First-principles data

cubic perovskite CsCaF3 (space group Pm-3m) / DFT-r2SCAN / electronic permittivity 2.27 / lowest optical vibration 95 cm⁻¹ / top vibration frequency 454 cm⁻¹
Na4Nb3SbO12 (space group No. 148) / a symmetry test for piezoelectricity / size of the longitudinal piezoelectric coefficient d along c 0.0 pC/N / largest coupling of a longitudinal thickness vibration 0.0 % / largest longitudinal piezoelectric strain coefficient 0.0 pC/N / largest longitudinal piezoelectric stress coefficient 0.00 C/m² / largest transverse coefficient e31,f of a clamped film 0.00 C/m² / largest longitudinal piezoelectric voltage coefficient 0 mV m/N
ZrOTe (space group No. 129) / r2SCAN with independent particles and r2SCAN's gap, where absorption reaches 1 per μm (remark: by direct transitions alone, 0.49 eV above the indirect gap) / photon energy at which absorption reaches 1 per μm 1.39 eV
Cd2SiO4 (space group No. 82) / DFT-HSE06 / calculated least direct gap 3.79 eV / density 4.89 g/cm³ / energy above competing phases 86 meV/atom
antiperovskite MgNi3C / DFT-PBEsol / volume 11 Å³/atom
Sr2Mg15Hg2 (space group No. 166) / DFT-r2SCAN / share of sunlight that a flat surface absorbs 21 % / plasmonic quality −ε1/ε2 at 350 nm 2.48 / reflectance at 350 nm 79 % / transmittance of daylight through a film 10 nm thick 23 % / contrast of the reflectance between polarisations at 350 nm 1 points / ratio of the second-greatest to the greatest of the three principal plasma energies 0.83
Cs2RbAu3P2 (space group No. 166) / DFT-r2SCAN / electronic permittivity 6.44
α-GeSe / vdW-DF-cx / volume 22 Å³/atom; vs expt.: volume = 22.57 Å³/atom (diffraction)
Hg(IO3)2 (space group P21/c) / DFT-HSE06 / calculated least direct gap 3.22 eV / calculated band gap with spin-orbit coupling 3.03 eV
WSI (space group No. 216) / DFT-r2SCAN / static dielectric constant 8
Sr5Mg6Hg4P10 (space group No. 12) / DFT-r2SCAN / mean mass of the heavier carrier 0.50 mₑ
TlPbTe2Cl2 (space group No. 99) / r2SCAN+rVV10 / volume 30 Å³/atom
ScMoB4 (space group No. 71) / linear response in r2SCAN / electron-phonon coupling λ 0.46
LuAgTe2 (space group No. 9) / r2SCAN+rVV10 / formation energy -0.9 eV/atom
Ba3AsBr3 (space group Pmmm) / r2SCAN+rVV10 / volume 41 Å³/atom
RbKTa2O6 (space group No. 160) / DFT-r2SCAN / density 7.45 g/cm³ / energy above competing phases 13 meV/atom / cohesive energy 6.33 eV/atom
YCrB4-type TmAlB4, element: Al / r2SCAN, with a core hole / mean Al 2p3/2 binding energy with a core hole 73.38 eV / range of the Al 2p3/2 binding energies over the sites 0.00 eV
KGa5Sn8O16 (space group No. 82) / DFT-HSE06 / calculated band gap 3.2 eV
Nb3Bi2 (space group No. 139) / DFT-r2SCAN / formation energy -0.1 eV/atom
K3VS4 (space group No. 62) / DFT-HSE06 / calculated band gap 2.6 eV
BeO (space group Pbca), temperature: 300, bands: hse06, carriers: holes, doping: 19 / phonons at Γ and the response to a field (r2SCAN) / static permittivity, as AMSET was given it 6.8 / polar phonon's effective energy 134 meV
RuRhAs2 (space group Pmn21) / isotropic Eliashberg theory in PBEsol / superconducting temperature by isotropic Eliashberg theory 0.8 K
Zr2MoTc3 (space group No. 194) / DFT-PBE / formation energy -0.3 eV/atom
AgHgGaSe3 (space group No. 20) / r2SCAN+D4, averaged at 300 K / mean hole mass 1.35 mₑ